Calculated properties

a (001)-oriented alpha-NaVO3 surface in C2/c, monoclinic (thickness t = 5.5 Å) was studied in PBE, where its valence band maximum below the vacuum level equals 7.07 eV.

A neutral B interstitial (B_i) in Be in P6_3/mmc, hexagonal (72-atom simulation cell) was studied in PBEsol, where its greatest distance moved by any host atom equals 0.440 Å.

Sn2Si3Ge in Cm, monoclinic was studied in PET-OMAD-S (machine-learned potential), where its arithmetic mean of the Voigt and Reuss shear moduli equals 31.12 GPa, its Hill Young's modulus EH equals 80.15 GPa, its highest zone-center phonon frequency of the computed cell equals 451.9 cm^-1 and its energy relative to the composition-weighted average of SnSi2 and SnGe2 in their C2/m forms equals 3.745 meV/atom.

A Si substitutional on Al (SiAl) (4-fold site) in Al2CTe in R3m, rhombohedral (1 out of 32) was studied in r2SCAN, where its calculated largest energy gap near the Fermi level equals 0.357 eV and its calculated HOMO-LUMO gap equals 0.000 eV.

Within LDA, Sc3LaN in Pm-3m, cubic is found to have an a of 4.538 Å.

a (100)-oriented KGaF4 surface in I-4m2, tetragonal (thickness t = 3.7 Å) was studied in LAK (remark: doubtful: it includes the strain energy of another functional's geometry), where its surface formation energy equals 0.24 J/m2.

Within PBE0@PBE, a 2D form of WSSe in Pm, monoclinic (layer number N = 1) is found to have a calculated band gap of 3.02 eV. When WSSe (P3m1) is measured, the optical gap is 1.89 eV (film, 1 layer, 4 K, reflectance contrast and photoluminescence).

The (010) surface of InGa2As3 in Imm2 (18.3 Å film) was studied in MS2, where its valence band maximum below the vacuum level equals 5.03 eV.

Within MACE-MPA-0 (machine-learned potential), RhCo in C2/m, monoclinic is found to have a V/N of 12.8 A^3/atom.

A 2D form of PbSnCl4 was studied in PBE, where its valence band maximum below the vacuum level equals 6.84 eV.

HgReO3 in Pm-3m, cubic was studied in PBE, where its bulk modulus equals 214 GPa.

Within PBEsol, TiMoC in P3m1, trigonal is found to have a V/N of 12.3 A^3/atom.

Within LDA, a neutral N self-interstitial (N_i) in YSc3AlN5 in Cm, monoclinic (relative to the pure elements, supercell of 30 atoms) (remark: doubtful: it includes the strain energy of another functional's geometry) is found to have a formation enthalpy of 0.61 eV.

a (010)-oriented PtPd5Si3 surface in Amm2, orthorhombic (thickness t = 16.7 Å) was studied in PBEsol, where its calculated band gap equals 0.00 eV.

Within LDA, a 2D form of α-GeSe (layer number N = 1) is found to have a valence band maximum below the vacuum level of 4.77 eV. Experiment gives GeSe (orthorhombic (GeS-type, Pnma)) an ionisation energy of 5.47 eV (photoemission).

a (100)-oriented NaAlGe surface in P4/nmm, tetragonal (thickness t = 10.5 Å) was studied in PBE, where its ⟨dNN⟩ equals 2.773 Å, its slab thickness d between the centres of the outermost atoms equals 8.650 Å and its smallest interatomic separation equals 2.521 Å.